DFT results

formula	space group	system	functional	remark	result	experiment
trigonal GeSb4Te7	-	-	DFT-LDA	-	calculated widest gap near the Fermi level 0.237 eV; calculated gap between filled and empty levels 0.237 eV	GeSb4Te7 (amorphous): optical gap = 0.5 eV (film, optical transmission)
Y3NbO7	#20	neutral Y vacancy (7-fold site), supercell size: 44 atoms	GGA-PBEsol	-	calculated widest gap near the Fermi level 2.851 eV; calculated gap between filled and empty levels 0.000 eV	-
alpha-MoO3	Pnma	Ge substituting for Mo, 25% Ge	rVV10	-	calculated widest gap near the Fermi level 0.353 eV; calculated gap between filled and empty levels 0.000 eV	undoped MoO3 (Pnma): band gap = 2.9 eV
wolframite-type ScTaO4	-	Ag at the Sc position, 25% Ag doping	GGA-PBEsol	-	calculated widest gap near the Fermi level 2.696 eV; calculated gap between filled and empty levels 0.034 eV	-
InSbSe3	-	2D sheet	HISS	-	calculated widest gap near the Fermi level 1.417 eV; calculated gap between filled and empty levels 1.417 eV	-
α-V2O5	#59	-	HSE	doubtful: it relaxed to a cell whose proportions differ from the given one's by over 8%	calculated widest gap near the Fermi level 3.729 eV; calculated gap between filled and empty levels 3.729 eV	band gap = 2.34 eV
Ge3Si11	Cm	-	GW (G0W0 from r²SCAN)	-	calculated widest gap near the Fermi level 1.083 eV; calculated gap between filled and empty levels 1.083 eV	-
Al6N2P3As	#8	neutral antisite P on the N sublattice (site 2 of 2), supercell size: 36 atoms	DD-r²SCANH	-	calculated widest gap near the Fermi level 1.768 eV; calculated gap between filled and empty levels 1.768 eV	-
PtN2	#205	-	TASK	-	calculated widest gap near the Fermi level 1.478 eV; calculated gap between filled and empty levels 1.478 eV	-
wakefieldite (YVO4)	-	-	vdW-DF2	-	calculated widest gap near the Fermi level 2.900 eV; calculated gap between filled and empty levels 2.900 eV	band gap = 3.8 eV (zircon, single crystal, optical absorption and reflectance)
LuAlNb2O8	#1	Ti at the Nb position (6-fold site), 1 out of 6	GGA-PBEsol	doubtful: it relaxed to a cell whose proportions differ from the given one's by over 8%	calculated widest gap near the Fermi level 3.179 eV; calculated gap between filled and empty levels 0.056 eV	-
GaAlSeS	#164	neutral S vacancy, supercell size: 32 atoms	DFT-LDA	doubtful: the cell, or its vacuum, may be too small for this result	calculated widest gap near the Fermi level 0.785 eV; calculated gap between filled and empty levels 0.785 eV	-
In2Te3	#8	-	r²SCAN	-	calculated widest gap near the Fermi level 0.559 eV; calculated gap between filled and empty levels 0.559 eV	In2Te3 (sphalerite, high-temperature, F-43m): band gap = 1.0 eV (298 K, approximate)
BaZrAs2O8	#147	Bi at the As position, 1 out of 6	HSE	doubtful	calculated widest gap near the Fermi level 3.615 eV	-
Ag2CO3	#11	-	optB88-vdW	-	calculated widest gap near the Fermi level 0.536 eV; calculated gap between filled and empty levels 0.536 eV	band gap = 2.5 eV (monoclinic)
K2AuAsS4	#11	neutral antisite Au on the As sublattice, supercell size: 32 atoms	HSE	-	calculated widest gap near the Fermi level 0.579 eV; calculated gap between filled and empty levels 0.515 eV	-